Lu2Te3 (space group C2/m) was studied in r2SCAN+D4, where its shear modulus equals 18 GPa and its Young's modulus equals 45 GPa. beta-Li3O4Ta was studied in HSE06, where its formation energy equals -2.58 eV/atom. Sc5O2 (space group C2/c) was studied in r²SCAN, where its bulk modulus equals 102 GPa. Within r2SCAN+rVV10, triclinic F5KSb (space group P1) is found to have a formation energy of -2.75 eV/atom. trigonal N11NaNb4Sc2Ti4 (space group P-3m1) was studied in r²SCAN, where its shear modulus equals 165 GPa and its Young's modulus equals 403 GPa. tetragonal CuNiO11Te2W4 (space group I-4m2) was studied in r²SCAN (remark: the magnetic order is undecided), where its largest atomic moment equals 0.19 μB, its magnetisation equals 0.01 T, its size of the spin polarisation at Fermi level equals 3 % and its lead of parallel spins over the best other order equals 1 meV per magnetic atom. Within r²SCAN, tetragonal AgBaLiO4Si (space group I-4) is found to have a density of 5.38 g/cm³, an energy above competing phases of 39 meV/atom and a cohesive energy of 5.24 eV/atom. trigonal B9In4N13 (space group P-3m1) was studied in HSE06, where its computed least direct gap equals 1.15 eV and its computed band gap with spin-orbit coupling equals 1.15 eV. Within r2SCAN+U+rVV10, trigonal FHMnO (space group P-3m1) is found to have a volume of 10.3 Å³/atom. Within r²SCAN, trigonal C2OTi3 (space group P-3m1) is found to have a density of 5.04 g/cm³, a cohesive energy of 7.00 eV/atom and a states at Fermi level of 0.293 per eV per atom. As measured, GeSe (Pnma) has a smallest direct gap of 1.15 eV (single crystal, room-temperature absorption), a band gap of 1.13 eV (single crystal, room-temperature absorption) and a density of 5.52 g/cm³ (orthorhombic). alpha-GeSe was studied in HSE06+D3, where its computed least direct gap equals 1.41 eV, its computed band gap with spin-orbit coupling equals 1.35 eV, its density equals 5.42 g/cm³ and its energy above competing phases equals -42 meV/atom. monoclinic Gd2O5 (space group C2/m) was studied in r2SCAN+rVV10, where its density equals 6.53 g/cm³, its energy above competing phases equals 106 meV/atom and its cohesive energy equals 5.90 eV/atom.